- 2H-LiNbS2: PET-OMAD-S (machine-learned potential) Voigt–Reuss–Hill shear modulus 53.25 GPa, E_VRH 130.9 GPa, C11 178.1 GPa, C12 61.21 GPa, C13 34.89 GPa, C33 124.1 GPa
- ordered In0.75Ga0.25Sb in P-43m, cubic: PET-OMAD-S (machine-learned potential) Voigt–Reuss–Hill shear modulus 21.17 GPa, E_VRH 54.45 GPa, highest Gamma-point phonon wavenumber of the calculated cell 190.8 cm^-1, formation energy referenced to the F-43m phases of GaSb and InSb 9.702 meV per atom, VRH Poisson's ratio 0.286, Vickers hardness (empirical model) 3.197 GPa
- AgCl in P6_3mc, hexagonal: GGA-PBEsol Voigt–Reuss–Hill shear modulus 2.42 GPa, E_VRH 7.10 GPa, total energy with respect to the NaCl-type structure 16.66 meV per atom, VRH Poisson's ratio 0.469, polycrystalline longitudinal elastic wave velocity vl 2.995 km s⁻¹, aggregate shear-wave velocity VS 0.720 km s⁻¹; vs experiment: AgCl (Fm-3m): Young's modulus 20 GPa; AgCl (cerargyrite, Fm-3m): Poisson's ratio 0.41; AgCl (rock salt, Fm-3m): shear modulus 8.1 GPa (300 K, Hill average of single-crystal constants, ultrasonic pulse), longitudinal speed of sound 3.132 km/s (293 K, Hill average of single-crystal constants, ultrasonic pulse), transverse speed of sound 1.194 km/s (295 K, Hill average of single-crystal elastic constants, ultrasonic pulse)
- Cs2NiF6 in Fm-3m: GGA-PBEsol Voigt–Reuss–Hill shear modulus 7.38 GPa, E_VRH 19.53 GPa, C11 28.27 GPa, C12 13.37 GPa, C44 7.34 GPa
- stishovite (SiO2) in P42/mnm: GGA-PBEsol Voigt–Reuss–Hill shear modulus 211.4 GPa, E_VRH 511.7 GPa, VRH Poisson's ratio 0.210, polycrystalline longitudinal elastic wave velocity vl 11.67 km s⁻¹, aggregate shear-wave velocity VS 7.072 km s⁻¹; vs experiment: shear modulus 220 GPa (ultrasonic sound velocities), Young's modulus 531 GPa (ultrasonic sound velocities), Poisson's ratio 0.217 (stishovite, 298 K, isotropic aggregate average from single-crystal elastic constants), longitudinal speed of sound 11.7 km/s (stishovite, 298 K, isotropic average from elastic moduli), transverse speed of sound 7.405 km/s (stishovite, single crystal, 298 K, Hill average from single-crystal constants, Brillouin scattering)
- ordered RuGe0.5Si0.5 in P4/mmm, tetragonal: MACE-MPA-0 (machine-learned potential) Voigt–Reuss–Hill shear modulus 97.83 GPa, E_VRH 263.4 GPa, C11 489.1 GPa, C12 176.1 GPa, C13 193.6 GPa, C33 465.4 GPa
- ordered Ga0.5In0.5N in P3m1, trigonal: GGA-PBEsol Voigt–Reuss–Hill shear modulus 71.31 GPa, E_VRH 185.6 GPa, C11 251.2 GPa, C12 108.3 GPa, C13 93.98 GPa
- CrSi2 in P6_422, hexagonal: PET-OMAD-S (machine-learned potential) Voigt–Reuss–Hill shear modulus 142.0 GPa, E_VRH 344.9 GPa, C11 402.4 GPa, C12 69.93 GPa, C13 121.5 GPa, C33 383.6 GPa; vs experiment: shear modulus 153.3 GPa (single crystal), Young's modulus 347 GPa, C11 372.2 GPa (single crystal), C12 45.3 GPa (single crystal), C13 82.6 GPa (single crystal), C33 385.2 GPa (single crystal)
- CdTe, pressure: 3 GPa: GGA-PBEsol Voigt–Reuss–Hill shear modulus 12.60 GPa, E_VRH 35.12 GPa, C11 64.86 GPa, C12 50.45 GPa, C44 18.32 GPa; vs experiment: CdTe (F-43m) at ambient pressure: shear modulus 14.2 GPa, Young's modulus 38.4 GPa, C11 53.8 GPa (single crystal, 300 K), C12 37.4 GPa (single crystal, 300 K); CdTe (zinc blende, F-43m) at ambient pressure: C44 19.6 GPa
- SrSb in P-62m, hexagonal: GGA-PBEsol Voigt–Reuss–Hill shear modulus 20.31 GPa, E_VRH 51.11 GPa, C11 63.30 GPa, C12 29.79 GPa, C44 23.82 GPa, VRH Poisson's ratio 0.258
- KYS2 in R-3m, at 2 GPa: GGA-PBEsol Voigt–Reuss–Hill shear modulus 33.40 GPa, E_VRH 83.67 GPa, C11 108.5 GPa, C12 31.54 GPa, C13 34.88 GPa
- VW3 in Fm-3m: PET-OMAD-S (machine-learned potential) Voigt–Reuss–Hill shear modulus 99.55 GPa, E_VRH 265.5 GPa, highest Gamma-point phonon wavenumber of the calculated cell 263.3 cm^-1, enthalpy of mixing ΔH_mix with respect to pure Im-3m vanadium and Im-3m tungsten -73.96 meV per atom, VRH Poisson's ratio 0.333, polycrystalline longitudinal elastic wave velocity vl 4.894 km s⁻¹
- layered LiCoO2: PET-OMAD-S (machine-learned potential) Voigt–Reuss–Hill shear modulus 89.36 GPa, E_VRH 225.0 GPa, C11 379.8 GPa, C12 105.5 GPa, C13 59.88 GPa, C33 238.1 GPa; vs experiment: shear modulus 80 GPa (pulse-echo ultrasound), Young's modulus 198 GPa (pulse-echo ultrasound)
- RuAl in P6_3/mmc, hexagonal: PET-OMAD-S (machine-learned potential) Voigt–Reuss–Hill shear modulus 54.68 GPa, E_VRH 148.8 GPa, C11 232.3 GPa, C12 139.1 GPa, C13 139.8 GPa, C33 308.9 GPa; vs experiment: RuAl (Pm-3m): shear modulus 106 GPa (polycrystal, experimental column of Table 8), Young's modulus 267 GPa
- α-MgH2 in P4_2/mnm, tetragonal: GGA-PBEsol Voigt–Reuss–Hill shear modulus 32.62 GPa, E_VRH 80.85 GPa, C11 68.52 GPa, C12 41.20 GPa, C13 31.23 GPa
- TlBiTe2 in C2/m, monoclinic: PET-OMAD-S (machine-learned potential) Voigt–Reuss–Hill shear modulus 17.59 GPa, E_VRH 44.52 GPa, highest Gamma-point phonon wavenumber of the calculated cell 112.4 cm^-1, VRH Poisson's ratio 0.266, polycrystalline longitudinal elastic wave velocity vl 2.582 km s⁻¹, aggregate shear-wave velocity VS 1.459 km s⁻¹
- AgCuSn2 in P-3m1, trigonal: SevenNet-0 (machine-learned potential) Voigt–Reuss–Hill shear modulus 11.12 GPa, E_VRH 31.50 GPa, C11 83.21 GPa, C12 69.33 GPa, C13 47.76 GPa, C33 79.39 GPa
- B4As3N in P-43m: PET-OMAD-S (machine-learned potential) Voigt–Reuss–Hill shear modulus 135.5 GPa, E_VRH 322.3 GPa, highest Gamma-point phonon wavenumber of the calculated cell 830.0 cm^-1, formation energy referenced to the F-43m phases of BN and BAs 427.3 meV per atom, VRH Poisson's ratio 0.189, Vickers hardness (empirical model) 20.47 GPa
- ordered GaP0.5Sb0.5 in P3m1, trigonal: PET-OMAD-S (machine-learned potential) Voigt–Reuss–Hill shear modulus 31.08 GPa, E_VRH 79.66 GPa, C11 103.6 GPa, C12 44.13 GPa, C13 29.40 GPa, C33 134.7 GPa
- wurtzite SiC, pressure: 2 GPa: GGA-PBEsol Voigt–Reuss–Hill shear modulus 186.1 GPa, E_VRH 440.0 GPa, C11 514.6 GPa, C12 118.2 GPa, C13 63.05 GPa; vs experiment: SiC (alpha, P63mc) at ambient pressure: shear modulus 192 GPa (293 K); SiC (α, P63mc) at ambient pressure: Young's modulus 414 GPa (ceramic)
- NaI in Fm-3m: GGA-PBEsol Voigt–Reuss–Hill shear modulus 9.15 GPa, E_VRH 23.30 GPa, C11 36.18 GPa, C12 7.58 GPa, C44 6.74 GPa; vs experiment: shear modulus 8.4 GPa, Young's modulus 22 GPa, C11 30.3 GPa (NaCl type, single crystal, 298 K), C12 9.12 GPa (300 K), C44 7.2 GPa (single crystal)
- defect chalcopyrite ZnAl2Se4, in the CdAl2Se4 lattice: GGA-PBEsol Voigt–Reuss–Hill shear modulus 22.35 GPa, E_VRH 53.88 GPa, C11 50.66 GPa, C12 15.73 GPa, C13 23.40 GPa
- face-centered cubic Zr: EAM (force field) Voigt–Reuss–Hill shear modulus 27.69 GPa, E_VRH 75.39 GPa, C11 107.7 GPa, C12 81.94 GPa, C44 45.98 GPa, VRH Poisson's ratio 0.361; vs experiment: Zr (P63/mmc): Young's modulus 90 GPa; Zr (hcp, P63/mmc): shear modulus 35 GPa; Zr (α, hcp, P63/mmc): Poisson's ratio 0.33 (polycrystal)
- rock-salt SrS: GGA-PBEsol Voigt–Reuss–Hill shear modulus 34.65 GPa, E_VRH 85.45 GPa, C11 122.9 GPa, C12 18.55 GPa, C44 26.20 GPa, highest Gamma-point phonon wavenumber of the calculated cell 217.4 cm^-1